When tetragonal Ni2Si3V (P-4m2) is calculated with HSE06, the computed band gap is 0.0 eV. We ran rSCAN on cubic CdIn4O8Zn (F-43m) and found that its computed band gap is 1.7 eV. When trigonal F6SrZn2 (P-31m) (-1% uniaxial strain along [1-100]) is calculated with HSE06, the computed band gap is 7.1 eV. When tetragonal AlMo4 (I4/m) is calculated with HSE06, the computed band gap is 0.0 eV. When monoclinic Cd2Li2Na2SSe3 (C2) is calculated with HSE06, the computed band gap is 2.0 eV. We ran HSE06 on HfTa2N (P4/nmm) (at 4 GPa) and found that its computed band gap is 0.0 eV. When rhombohedral Cd2O6SbY (R3) (+0.75% shear strain between [0001] and [11-20]) is calculated with LDA, the computed band gap is 1.8 eV. We ran HSE06 on monoclinic Mg4Se3Te (Cm) (-0.5% uniaxial strain along [010]) and found that its computed band gap is 2.9 eV. When monoclinic NbS4W2 (C2/m) is calculated with r2SCAN+D3(BJ), the computed band gap is 0.0 eV. We ran PBE0 on Pb3Sn3SeS5 (Cm) and found that its computed band gap is 1.3 eV. When trigonal RbRhTe2 (P-3m1) is calculated with HSE06, the computed band gap is 1.0 eV. When orthorhombic Ir2W (Cmcm) (on the lattice of WNi2) is calculated with r²SCAN, the computed band gap is 0.0 eV. We ran HSE06 on trigonal HfPtS6Sn (P312) and found that its computed band gap is 2.2 eV. When hexagonal barium dibromide (P-62m) is calculated with r²SCAN, the computed band gap is 4.4 eV. We ran GW (G₀W₀@HSE06) on NaGaGeO4 (I-4) and found that its computed band gap is 6.7 eV. When CdZn3Se4 (Pm) (on the lattice of MgZn3Se4) is calculated with HSE06, the computed band gap is 2.2 eV. When CdZn3Se4 (alloy, F-43m) is measured, the band gap is 2.46 eV (film, 15 K, photoluminescence). We ran optB88-vdW on tetragonal C3NbSi2 (I-4m2) and found that its computed band gap is 0.0 eV. When tetragonal HfS8Si2Ti (I-4m2) (-2.25% uniaxial strain along [100]) is calculated with HSE06, the computed band gap is 1.9 eV. When ZnCN2 (R-3m) is calculated with HISS, the computed band gap is 4.0 eV. Experimentally, ZnCN2 (I-42d) has a band gap of 4.32 eV (indirect gap). When Al3GaO6 (Pc) (+1% uniaxial strain along [010]) is calculated with AM05, the computed band gap is 4.5 eV. Experiment gives Al3GaO6 (alloy, R-3c) a band gap of 7.88 eV (film, XPS energy-loss onset). When cubic Br3ClRb4 (Pm-3m) (-1.2% uniaxial strain along [110]) is calculated with PBEsol+D3(BJ), the computed band gap is 4.6 eV. When orthorhombic GePb2Sn (Pmm2) is calculated with HSEsol, the computed band gap is 0.0 eV. We ran HISS on trigonal HfS4Se2Zr2 (P-3m1) and found that its computed band gap is 1.6 eV. We ran HISS on tetragonal Hf3Rh2Zr (P4mm) and found that its computed band gap is 0.0 eV.